DFT results

[TM] SrV2O6 [P-31m]: volume per atom = 12.8 Å3/atom [observed: SrV2O6 (Pnma): volume 12.49 Å³/atom (diffraction)]
[MACE-MPA-0 (machine-learned potential)] TiPtCo2Si4 [Pm]: volume per atom = 13.5 Å3/atom
[DFT-r2SCAN] Mn4ZrFe5 [P4/mmm], pressurized to 6 GPa: volume per atom = 12.3 Å3/atom
[HSE06+D3(BJ)] Zr4Ta4TeSe3 [I4mm]: volume per atom = 19.4 Å3/atom
[PET-OMat-S (machine-learned potential)] WCuRu3 [Cm]: volume per atom = 13.9 Å3/atom
[DFT-r2SCAN] BaPb2Hf3O9 [Cmmm]: volume per atom = 14.1 Å3/atom
[DFT-r2SCAN] KBaMo6Te6 [P-6]: volume per atom = 26.8 Å3/atom
[PET-OMat-S (machine-learned potential)] Al3BAs3Sb [Amm2]: volume per atom = 22.4 Å3/atom
[OFR2] Ca2ZrPdO6 [Fm-3m]: volume per atom = 12.5 Å3/atom
[r2SCAN+D3(BJ)] C2H8FN4O4P [Cc], -1.6% uniaxial strain along [001]: volume per atom = 9.0 Å3/atom [observed: unstrained C2H8FN4O4P (Cc): volume 9.40 Å³/atom (120 K, diffraction)]
[DFT-PBEsol] Mo3AsP2 [R32], R32 chemical order, 42% hetero-pairs: volume per atom = 14.7 Å3/atom
[DFT-PBEsol] BaZrPbO5 [C2/c], +1% equibiaxial strain in (100): volume per atom = 16.8 Å3/atom
[DFT-HSE06] CaLa2ZrO6 [R-3]: volume per atom = 14.9 Å3/atom
[r2SCAN+D3(BJ)] ordered GaTe0.25Se0.75 [Cm], [010] axis strained uniaxially by +2.4%: volume per atom = 26.4 Å3/atom
[DFT-HSE06] Zr3Te [I-4]: volume per atom = 22.7 Å3/atom
[DFT-HSE06] Fe3Pt4Cu [P4/mmm]: volume per atom = 14.0 Å3/atom